{"compound": "Sb4S3Te3", "space_group": "C2/m", "system": "-1% biaxial strain in the (001) plane", "method": "MACE-MPA-0+D3(BJ) (machine-learned potential)", "strain energy per atom [meV atom⁻¹]": 0.769, "average in-plane normal stress (+ tensile, − compressive) [GPa]": -0.441}
{"compound": "zinc-blende GaAs", "space_group": "F-43m", "system": "-2.4% biaxial strain in the (001) plane", "experiment": "unstrained GaAs (F-43m): volume 22.59 Å³/atom (diffraction)", "method": "Tersoff (force field)", "volume per atom [Å³/atom]": 22}
{"compound": "Mg6CdZnSe8", "space_group": "C2/m", "method": "HSE06@PBE", "theoretical bandgap energy [eV]": 1.3}
{"compound": "Ga7P4As3", "space_group": "R3m", "method": "PBE", "lattice constant a [Å]": 3.966, "c [Å]": 68.02, "ρ [g/cm³]": 4.498, "average nearest-neighbour interatomic distance [Å]": 2.406}
{"compound": "orthorhombic zinc germanium nitride", "experiment": "band gap 3.4 eV (direct)", "method": "HSE06@PBE", "theoretical minimum direct band gap [eV]": 3.166}
{"compound": "Ga4PN3", "space_group": "P-43m", "method": "HSE06", "theoretical bandgap energy [eV]": 0.7}
{"compound": "Pb₂BiTaO₆", "space_group": "Amm2", "method": "r2SCAN+rVV10", "heat of formation [eV atom⁻¹]": -1.9}
{"compound": "HfCu", "space_group": "P6̄m2", "method": "PBE", "theoretical bandgap energy [eV]": 0.0}
{"compound": "Rb₂AgSb", "space_group": "Cmcm", "system": "-0.8% biaxial strain in the (100) plane", "method": "HSE06@PBE", "theoretical bandgap energy [eV]": 1.8}
{"compound": "nickel orthotellurate", "space_group": "R3", "system": "-2% biaxial strain in the (0001) plane", "method": "PBEsol", "remark": "doubtful: the gap is so narrow that the bands may be inverted", "harmonic mean of the directional hole effective masses [m_e]": 2.490}
{"compound": "MnCdTe₂", "space_group": "R3m", "system": "at 2 GPa", "method": "PBEsol", "remark": "not the ground state", "net spin moment [μB per atom]": 1.2}
{"compound": "Ce2ZrO6", "space_group": "P-3m1", "method": "PBEsol0", "theoretical bandgap energy [eV]": 4.2}
{"compound": "beta-gallium(II) selenide", "experiment": "GaSe (P-6m2): bulk modulus 35.5 GPa (synchrotron X-ray diffraction in a diamond anvil cell)", "method": "r2SCAN+D3(BJ)-ATM", "K0 [GPa]": 30}
{"compound": "PbAl₂ZrO₆", "space_group": "R32", "method": "SevenNet-0 (machine-learned potential)", "volume per atom [Å³/atom]": 11}
{"compound": "InAlPBi", "space_group": "R3m", "method": "PBEsol", "elastic constant C44 [GPa]": 21.28}
{"compound": "La2Ti2O7", "space_group": "Cmc21", "system": "-0.75% biaxial strain in the (001) plane", "experiment": "unstrained La2Ti2O7 (P21): volume 12.65 Å³/atom (diffraction)", "method": "PET-OMat-S (machine-learned potential)", "volume per atom [Å³/atom]": 13}